First-principles data

- orthorhombic Cd₂AlNS₂ [Cmc2₁], with the lattice vectors of Zn₂AlNS₂: HSE06 mean electron effective mass 0.25 electron masses
- monoclinic MgV₂Se₄ [C2/m]: PET-OMat-S (machine-learned potential) bulk modulus 52 GPa
- cubic VPt₇ [Fm-3m], P = 8 GPa: PBEsol+SOC (remark: doubtful) net magnetic moment 0.13 μB per atom
- orthorhombic Cd₄SeTeS₂ [Amm2], -1.6% isotropic strain within the (100) plane: PBEsol energy relative to the unstrained cell 3.800 meV/atom, mean in-plane stress, positive in tension -1.283 GPa
- monoclinic Sn₂Ge₂SeTe₃ [Pm], ε_[010] = +1.6%, uniaxial: rev-vdW-DF2 volume 29.1 Å³ per atom
- 1T-SiTe₂: LDA density of states within about 0.2 eV of the Fermi level 0.480 states/eV per atom, mean Fermi velocity 5.270 10⁵ m/s
- CoPt3 [Pm-3m]: HSE06 net magnetic moment 0.74 μB per atom [expt.: saturation moment per atom 0.61 μB]
- n-butane (C₄H₁₀), P = 4 GPa: HSE06+BSE binding energy of the lowest direct exciton 1.600 eV, energy of the lowest bright exciton 8.086 eV, refractive index at 589 nm with excitons 1.729
- wilkmanite (Ni₃Se₄): MACE-MPA-0 (machine-learned potential) volume 17.0 Å³ per atom [expt.: volume 16.79 Å³/atom (diffraction)]
- C2H9N11O8 [C2/c]: vdW-DF3-opt2 volume 9.0 Å³ per atom [expt.: volume 9.46 Å³/atom (298 K, diffraction)]
- SrAg2GeS2Se2 [P1]: evGW@r²SCAN calculated smallest direct gap 1.294 eV
- Al2B6N5P3 [P3m1]: HSE06 calculated band gap 1.02 eV
- monoclinic Pb₃STeSe [C2/m]: PBEsol (remark: doubtful) hole mass (harmonic mean over directions) 0.105 m_e
- Ta3NbRu2 [C2/m]: r²SCAN+SOC (remark: doubtful: it includes the strain energy of another functional's geometry) energy relative to the Amm2 order -0.446 meV/atom
- triclinic CuMnO₂ [P-1], ε_[100] = +1%, uniaxial: r2SCAN hole mass (harmonic mean over directions) 2.202 m_e, largest spin moment on one atom 3.709 μB, energy relative to the unstrained cell 0.654 meV/atom, uniaxial stress, positive in tension 2.118 GPa [expt.: unstrained CuMnO2 (triclinic, magnetically ordered, P-1): ordered moment 3.05 μB (powder, for Mn, earlier neutron diffraction)]
- Ca2CdH6 [I4/mmm]: PBEsol density of states within about 0.2 eV of the Fermi level 0.022 states/eV per atom
- Ru7Sn3 [C2/m]: r2SCAN volume 15.5 Å³ per atom
- tetragonal BaAg₂CuF₈ [I-4]: r2SCAN lattice constant a 5.962 Å, lattice constant c 9.356 Å, density 5.678 g/cm³, mean distance to the nearest neighbour 2.036 Å
- 2H-CuAlO₂, ε_[11-20] = +0.8%, uniaxial: mTASK (remark: doubtful) hole mass (harmonic mean over directions) 8.613 m_e [expt.: unstrained CuAlO2 (delafossite 3R, R-3m): hole mass 0.9 m_e (single crystal, in the basal plane, 300 K, ARPES)]
- monoclinic BaSrCa₂Zn₄Ge₄ [C2/m]: LDA density of states within about 0.4 eV of the Fermi level 0.217 states/eV per atom
- monoclinic V₃Te₄ [C2/m], [100], [010] shear strain component = +3%: PBEsol mean distance to the nearest neighbour 2.634 Å, shortest distance from Te to its first shell of neighbours 2.597 Å, longest distance from Te to its first shell of neighbours 2.873 Å
- monoclinic VPtSe₂Te₂ [Cm], UUD spin structure: rVV10 mean distance to the nearest neighbour 2.555 Å
- CuGaClBr3 [P1]: HSE06 (remark: doubtful) hole mass (harmonic mean over directions) 1.706 m_e
- hexagonal Zr₂S [P6₃/mmc]: r²SCAN+SOC volume 20.4 Å³ per atom